Calculated properties

anti-CdCl2-type CY2, pH: 7 | a Pourbaix diagram (r²SCAN+D4, with tabulated energies of ions and oxides) | aqueous decomposition free energy ΔG_pbx at 0 V and pH 7 3.89 eV per atom | proportion of atoms other than O and H forming aqueous or gaseous species at 0 V and pH 7 100 % | volume of oxygen-bearing solid decomposition products relative to the original volume at 0 V and pH 7 0.0
A15 Nb3Sb | r²SCAN | fully quasi-harmonic mean linear thermal expansivity at T = 300 K computed with r2SCAN 7.3 10⁻⁶/K | absolute ratio of negative- to positive-Grüneisen mode contributions to thermal expansion at 300 K, calculated with r²SCAN 0.00 %
InO4V (space group P-1, triclinic) | HSE | formation enthalpy -2.1 eV per atom
Ag18N6O18PdSe5 (space group P1, triclinic), (10-1) surface plane | r²SCAN | surface energy per unit area 0.5 J/m^2
Co2Ga3Sc (space group Cmcm, orthorhombic) | r²SCAN+rVV10 | degree of elongation of the equilibrium particle shape 1.13 | flatness of the equilibrium crystal habit 1.114 | area fraction of the dominant facet family in the Wulff shape 25 % | area-averaged γ of the equilibrium crystal shape (ECS) 1.69 J/m^2 | formation energy at a particle size of 5 nm -0.164 eV per atom | Wadell sphericity of the Wulff polyhedron 0.94
RuSc2Zn3 (space group R-3m, rhombohedral), (11-23) surface plane | r²SCAN | surface energy per unit area 1.6 J/m^2
CeRu4P12 (space group Im-3) | HSE | calculated direct gap Eg^dir 0.37 eV; vs observed: band gap = 0.09 eV (filled skutterudite, resistivity)
CuGaOS (space group P21/c, monoclinic), interstitial Ag | the study of a defect (r²SCAN, against HSE06's band edges) | defect formation energy at mid-gap under the most favorable growth conditions 1.05 eV | interstitial E_f at EF = Eg/2 (elemental chemical potential) 1.05 eV
CrHg11Mg4S16 (space group I-42m, tetragonal) | r²SCAN+rVV10 | formation enthalpy -0.6 eV per atom
S4SnZn2 (space group I-42m, tetragonal) | r²SCAN | ρ_calc 3.97 g cm⁻³ | decomposition energy (negative if stable) 42 meV per atom | cohesive energy per atom 3.30 eV per atom
PdSe6Ta2 (space group C2/m, monoclinic) | r²SCAN+rVV10 | ρ_calc 7.79 g cm⁻³ | decomposition energy (negative if stable) -14 meV per atom | cohesive energy per atom 4.93 eV per atom | density of states at the Fermi level 0.14 per eV per atom
Ta5GeB2 (space group I4/mcm) | r²SCAN | elastic shear modulus 168 GPa | Young's modulus E 412 GPa
zircon-type HoO4V | HSE (remark: 4f levels left out) | calculated energy gap 4.5 eV; vs observed: band gap = 3.79 eV (optical absorption)
TbMnO3 (space group Pnma), (100) surface | r²SCAN (remark: 4f levels left out) | IP 4.7 eV
La2O4Zn (space group Cmce, orthorhombic) | G₀W₀@r²SCAN, before the exciton | calculated G₀W₀ quasiparticle gap (excitonic effects neglected) 4.07 eV
rhombohedral Ge4Sb2Te7 | r²SCAN+rVV10 | volume 29 Å3/atom